First-principles data

crystal  space group  system  theory  remark  result  expt.
tetragonal Cu1 Mg2 Pt5  I4/mmm, #139  -  r2SCAN meta-GGA  -  real dielectric function ε1(633 nm) -5.2; absorptive part ε2 of the complex permittivity for 633 nm light 21  -
CrSbSe2  R-3m  -  r2SCAN meta-GGA  -  product of resistivity and electron mean free path along the least favourable axis 242 ×10⁻¹⁶ Ω m²  -
trigonal Al1 Ba2 F11 Fe2  P32, #145  -  r2SCAN+U  -  elastic stiffness C11 103 GPa; elastic stiffness C12 47.4 GPa; elastic stiffness C13 44.5 GPa; elastic stiffness C33 59.5 GPa; elastic stiffness C44 18.5 GPa; elastic stiffness C14 -5.0 GPa  -
monoclinic Cu3 S1 Te1  P21/m, #11  -  r2SCAN+rVV10  -  partial DOS of Cu 3d states at EF per eV and Cu atom 0.36; partial DOS of Te 5s states at EF per eV and Te atom 0.016; partial DOS of Te 5p states at EF per eV and Te atom 0.90; partial DOS of S 3p states at EF per eV and S atom 0.63  -
cubic Ca1 O12 Sr4 Ta3  Im-3m, #229  -  r2SCAN meta-GGA  -  ΔEf -3.21 eV atom⁻¹  -
ZrFe4B2  P42/mnm  -  r2SCAN meta-GGA  -  net magnetization 1.22 μB per atom  -
monoclinic Au4 Cu2 Y3  C2/m, #12  -  r2SCAN meta-GGA  -  average net Bader charge per Y atom 1.80 e; average net Bader charge per Cu atom -0.30 e; average net Bader charge per Au atom -1.20 e  -
monoclinic Pt2 Rh3 Ru2  C2/m, #12  -  r2SCAN meta-GGA  -  elastic stiffness C46 2.5 GPa  -
monoclinic Mg8 Pt1 Zn2  C2/m, #12  -  r2SCAN meta-GGA  -  elastic stiffness C11 90.0 GPa; elastic stiffness C12 17.5 GPa; elastic stiffness C13 30.4 GPa; elastic stiffness C22 109 GPa; elastic stiffness C23 36.1 GPa; elastic stiffness C33 102 GPa  -
cubic Cu1 In1 Pd1 Sc1  F-43m, #216  -  r2SCAN meta-GGA  -  absorptive part of the interband relative permittivity at 0.5 eV 73; absorptive part of the interband relative permittivity at 0.75 eV 23; absorptive part of the interband relative permittivity at 1 eV 16; absorptive part of the interband relative permittivity at 1.25 eV 33; absorptive part of the interband relative permittivity at 1.5 eV 22; absorptive part of the interband relative permittivity at 2 eV 6.8  -
orthorhombic As2 Ba5 O2  Ima2, #46  -  r2SCAN+rVV10  -  compression modulus 43 GPa  -
orthorhombic Cu1 Ir5 Sc6  Cmmm, #65  Ir-193 Moessbauer spectrometry  r2SCAN meta-GGA  -  average isomer shift relative to Ir metal 1.37 mm/s  -
monoclinic C14H12N2O6Zn  C2/c, #15  -  r2SCAN+rVV10  -  mean Bader atomic volume of nitrogen 13.6 Å3; mean Bader atomic volume of hydrogen 4.4 Å3; mean Bader atomic volume of zinc 10.4 Å3; mean Bader atomic volume of carbon 9.8 Å3; mean Bader atomic volume of oxygen 15.5 Å3  -
Ni3Te4Se2  C2/m  -  r2SCAN meta-GGA  -  Se 4p orbital occupancy per atom 4.5; selenium 4p band centre (filled states only, Fermi level at zero) -3.62 eV  -
AgV4S8  Pm  -  r2SCAN+rVV10  metallic, and in good metals electrons carry most of the heat  Pugh's ratio B/G 1.82; longitudinal speed of sound 4.83 km/s; shear wave velocity 2.72 km/s; average sound velocity 3.02 km/s; Debye temperature θD 345 K; κph,min 0.84 W/(m K)  -
tetragonal Ge4 In1 La2 Pd3  P-4m2, #115  -  r2SCAN meta-GGA  -  product of resistivity and electron mean free path along the least favourable axis 43.9 ×10⁻¹⁶ Ω m²  -
tetragonal Ce2 I1 La1 O4  P4/mmm, #123  -  r2SCAN+U  -  theoretical band gap 0.58 eV  -
tetragonal Ag7 Ca2 Zn1  P-4m2, #115  -  r2SCAN meta-GGA  -  plasma energy 5.32 eV; rms band velocity at the Fermi level 7.66 ×10⁵ m/s; product of electrical resistivity ρ and carrier mean free path λ 14.5 ×10⁻¹⁶ Ω m²; lowest plasma frequency ωp 4.92 eV; maximum Drude plasma frequency 6.05 eV; product of bulk resistivity and mean free path (ρ0λ) along the optimal axis 11.6 ×10⁻¹⁶ Ω m²  -
La3FeAlS7  P63  -  r2SCAN meta-GGA  -  in-plane (ab) hole effective mass 45 mₑ; c-axis hole effective mass 1.6 mₑ  -
monoclinic C5 Nb5 Ti1  C2/m, #12  -  r2SCAN meta-GGA  -  plasma energy 3.57 eV; rms band velocity at the Fermi level 4.21 ×10⁵ m/s; product of electrical resistivity ρ and carrier mean free path λ 17.6 ×10⁻¹⁶ Ω m²; lowest plasma frequency ωp 3.06 eV; maximum Drude plasma frequency 3.91 eV; product of bulk resistivity and mean free path (ρ0λ) along the optimal axis 15.2 ×10⁻¹⁶ Ω m²  -
rhombohedral Ag2 Ba1 In1  R-3m, #166  -  r2SCAN meta-GGA  -  DOS at EF 0.50 per eV per atom  -
monoclinic Ag2 Cu2 La3  C2/m, #12  -  r2SCAN meta-GGA  -  electric field gradient Vzz at Cu 6.12 ×10²¹ V/m²; EFG asymmetry parameter η at the Cu site 0.19; magnitude of the Cu quadrupole coupling constant 32.5 MHz; highest pure quadrupole resonance frequency of copper 16.4 MHz; electric field gradient Vzz at Ag -9.32 ×10²¹ V/m²; EFG asymmetry parameter η at the Ag site 0.00  -
tetragonal Cl6 In1 Np1 Rb1  P42nm, #102  -  r2SCAN+rVV10 shifted to the HSE06 gap  -  refractive index extrapolated to infinite wavelength 1.79; electronic dielectric constant 3.22; n(589 nm) 1.93; Δn (long-wavelength limit) 0.030; Δn(589 nm) 0.045; direct absorption onset at α = 1 μm⁻¹ 2.42 eV  -
orthorhombic Ga3 La2 Si1  Fmmm, #69  -  r2SCAN meta-GGA  -  L* value 73; CIELAB a* 8; b* 3; chroma in the CIE L*a*b* colour space 9  -
tetragonal F4 Fr2 Yb1  I4/mmm, #139  -  r2SCAN meta-GGA  -  local magnetic moment on Yb 0.14 μB  -
tetragonal Rb2TeI6  P4/mnc  -  HSE06 hybrid DFT  -  theoretical band gap 1.97 eV  optical gap 1.46 eV (300 K, diffuse reflectance)
CaLaON  Pmma  -  r2SCAN meta-GGA  -  conduction-band density-of-states effective mass 1.1 mₑ; conduction band effective density of states Nc at 300 K 3e+19 cm⁻³; ΔE to next CB 0.45 eV; mh* 2.4 mₑ; hole DOS mass mdh 3.2 mₑ; 300 K effective density of valence-band states NV 1.5e+20 cm⁻³  -
adamite-type Zn2(PO4)(OH)  -  -  r2SCAN meta-GGA  -  electron band mass 0.43 mₑ  -
YRu2Sb2  I4/mmm  -  r2SCAN meta-GGA  -  real dielectric function ε1(633 nm) 4.9; absorptive part ε2 of the complex permittivity for 633 nm light 17  -
MnGaNbO6  P42nm  -  HSE06 hybrid DFT  -  theoretical smallest valence-to-conduction band separation at the same k-point 2.41 eV  -
stannite-type Cu2ZnSiSe4  -  -  r2SCAN meta-GGA  -  compression modulus 72 GPa  -
RbNaCo2Cl6  C2/c  -  r2SCAN+U+rVV10  -  Rb 4p orbital occupancy per atom 6.0; occupied Rb 4p band center relative to the valence band maximum -8.88 eV; Co 3d orbital occupancy per atom 7.2; occupied Co 3d band center relative to the valence band maximum -2.90 eV; Cl 3p orbital occupancy per atom 5.6; occupied Cl 3p band center relative to the valence band maximum -1.76 eV  -